Computed values

Compound & Symmetry & Case & Functional & Remark & Result & expt. \\
\hline
SnGeS$_3$Se & P1 & +3% equibiaxial strain in (001), other strain components zero & HSE06@PBE & - & computed band gap 2.9 eV & - \\
Ta2O5 & Cmmm & at 5 GPa & PBE & without LO-TO splitting & highest-frequency Γ mode without LO–TO splitting 875 cm⁻¹ & - \\
LaVO$_3$ & R$\bar{3}$c & - & PBEsol & - & V/N 12 Å³ per atom & LaVO3 (Pnma): volume 12.08 Å³/atom (diffraction) \\
NiAs-type BaO & P63/mmc & -0.5% biaxial strain in the (0001) plane & PBE0+SOC & - & computed band gap 4.5 eV & unstrained BaO (rocksalt, Fm-3m): band gap 4.0 eV \\
ZrTi$_3$O$_8$ & Immm & (001)-plane biaxial strain: +1% & PBE & doubtful & electron band mass 1.00 m_e & - \\
CuMnSb & I-4m2 & +2% biaxial strain in the (001) plane & PBE & - & V/N 19 Å³ per atom & - \\
Ga3AlSb3As & Amm2 & -1.2% biaxial strain in the (001) plane & LDA & doubtful: the gap is so narrow that the bands may be crossed or inverted & computed minimum vertical band gap 0.164 eV & - \\
Pb$_2$PdHgO$_4$ & P4/mmm & - & r2SCAN & doubtful: it includes the strain energy of another functional's geometry & formation energy per atom -0.7 eV per atom & - \\
InGa2AlO6 & R3 & - & MACE-MPA-0 (machine-learned potential) & - & bulk modulus B 186 GPa & - \\
ilmenite-type ZnSiO3 & R-3 & - & PBE & doubtful: it includes the strain energy of another functional's geometry & total energy with respect to the Cm structure -174.2 meV per atom & - \\
RuSi & P2$_1$3 & using the CoSi cell parameters & PET-OMAD-S (machine-learned potential) & - & bulk modulus B 553 GPa & - \\
Be$_5$Pt & F$\bar{4}$3m & - & PBE & - & Hill-averaged shear modulus G$_H$ 161.3 GPa; isotropic Young's modulus in the Voigt–Reuss–Hill (VRH) scheme 367.2 GPa; second-order elastic constant C$_{11}$ 397.4 GPa; second-order elastic constant C$_{12}$ 54.95 GPa; second-order elastic constant C$_{44}$ 155.0 GPa; polycrystalline Poisson's ratio ν (Hill average) 0.138 & - \\